When orthorhombic perovskite NaMgF3 is calculated with DFT-PBE, the calculated direct band gap is 6.920 eV. We ran HSE06@PBE on the (001) surface of scheelite-type SrMoO4 (I41/a) (6.1 Å film) and found that its calculated direct band gap is 5.659 eV. When the (001) surface of rock-salt ZnO (Fm-3m) (8.5 Å film) is calculated with WC, the calculated direct band gap is 2.237 eV. Measurements on bulk ZnO (adamantine, P63mc) find a band gap of 3.3 eV (300 K). We ran DFT-PBE on a (11-20) slab of SrCuSb (P6_3/mmc, no. 194) (6.7 Å thick) and found that its calculated direct band gap is 0.305 eV. We ran DFT-PBE on LiAlO2 (P4_12_12, no. 92) and found that its calculated direct band gap is 4.704 eV. When a two-dimensional crystal of Pt2PBr (R3m, no. 160) (layer count 1) is calculated with DFT-PBE, the calculated direct band gap is 1.060 eV. When a (010) slab of HfSiO4 (Cmmm, no. 65) (6.5 Å thick) is calculated with HSE06@PBE, the calculated direct band gap is 3.988 eV. When the (010) surface of SnSiO4 (Cmmm) (6.5 Å film) is calculated with HSE06@PBE, the calculated direct band gap is 3.217 eV. We ran DFT-PBEsol on the (11-20) surface of AlInN2 (R3m) (6.6 Å film) and found that its calculated direct band gap is 1.213 eV. As measured, Al0.5In0.5N (alloy, wurtzite, P63mc) has an optical gap of 2.56 eV (film, sputtered on sapphire, degenerate n-type 10^20-10^21 cm-3, Burstein-Moss shifted). When the (11-20) surface of Mg2PBr (R3m) (12.7 Å film) is calculated with PBE0@PBE, the calculated direct band gap is 2.414 eV. We ran LAK on a (10-10) slab of 2H-AlP (16.7 Å thick) and found that its calculated direct band gap is 2.631 eV. When bulk AlP (F-43m) is measured, the smallest direct gap is 3.56 eV (300 K). When low cristobalite (SiO2) is calculated with HSE06@PBE, the calculated direct band gap is 7.373 eV. When SiO2 (P42/mnm) is measured, the optical gap is 8.75 eV (single crystal, 290 K, optical absorption threshold). We ran DFT-PBE on Cd2ZnSeTe2 (P3m1, no. 156) and found that its calculated direct band gap is 0.439 eV. We ran PBE0@PBE on a sheet of PbSeO3 (P21/m) (2 layers) and found that its calculated direct band gap is 5.162 eV. When bulk PbSeO3 (P21/m) is measured, the band gap is 3.17 eV. We ran DFT-HSE06 on ZrSn3Se8 (P-3m1, no. 164) and found that its calculated direct band gap is 0.873 eV. We ran DFT-HSE06 on the (110) surface of ZnTe (F-43m) (4.4 Å film) and found that its calculated direct band gap is 3.206 eV. In experiments on bulk ZnTe (F-43m), the band gap is 2.26 eV (298 K). When the (11-20) surface of CdZnSSe (P3m1) (8.0 Å film) is calculated with GLLB-SC, the calculated direct band gap is 3.392 eV. As measured, Cd0.5Zn0.5S0.5Se0.5 (wurtzite, P63mc) has a band gap of 2.43 eV (film, 300 K, optical transmission). When a two-dimensional crystal of ordered GeSe0.5Te0.5 (P2_1/m, no. 11) (2-layer) is calculated with HSE06@PBE (remark: doubtful: the cells may differ in a second way, such as a distortion that only some of them made, so their differences needn't come from the stated change), the calculated direct band gap is 0.740 eV. When KF (Fm-3m, no. 225) is calculated with GLLB-SC, the calculated direct band gap is 12.27 eV. Measurements on it find a band gap of 10.7 eV (rocksalt). We ran DFT-HSE06 on the (11-20) surface of MgCdZn3Se5 (R3m) (8.2 Å film) and found that its calculated direct band gap is 2.982 eV. We ran WC on a (10-10) slab of wurtzite AlAs (P6_3mc, no. 186) (10.4 Å thick) and found that its calculated direct band gap is 1.593 eV. In the lab, bulk AlAs (F-43m) shows a smallest direct gap of 3.1 eV. We ran DFT-PBE on a (11-20) slab of rhombohedral Bi (R-3m, no. 166) (6.9 Å thick) and found that its calculated direct band gap is 0.401 eV. In the lab, bulk Bi (R-3m) shows a smallest direct gap of 0.01 eV (semimetal, gap at L point, approximate). When ordered MoS1.5Se0.5 (C2/m, no. 12) is calculated with GLLB-SC, the calculated direct band gap is 1.746 eV. When the (010) surface of Sb2STe2 (C2/m) (8.3 Å film) is calculated with revPBE+D3(BJ), the calculated direct band gap is 1.163 eV. When a (010) slab of In4AlP3Sb2 (R3m, no. 160) (8.6 Å thick) is calculated with HSE06+D3(BJ), the calculated direct band gap is 1.697 eV. We ran DFT (LDA) on a two-dimensional crystal of SnPtS4 (P2/m, no. 10) (4-layer) and found that its calculated direct band gap is 1.188 eV. We ran DFT (LDA) on a (11-20) slab of MgSnSSe (R3m, no. 160) (3.9 Å thick) and found that its calculated direct band gap is 2.385 eV. We ran HSE06@PBE on Li2TaNbO6 (Amm2, no. 38) and found that its calculated direct band gap is 5.461 eV. We ran DFT-PBEsol on a (001) slab of cotunnite-type BaCl2 (18.7 Å thick) and found that its calculated direct band gap is 5.027 eV. We ran DFT (LDA) on a (11-20) slab of Al2NP (P3m1, no. 156) (6.9 Å thick) and found that its calculated direct band gap is 1.479 eV. When a (110) surface slab of GaN (approximately 10 Å thick) is calculated with DFT-PBE, the calculated direct band gap is 1.771 eV. When ZnCl2 (Pna2_1, no. 33) is calculated with DFT-PBEsol, the calculated direct band gap is 4.005 eV.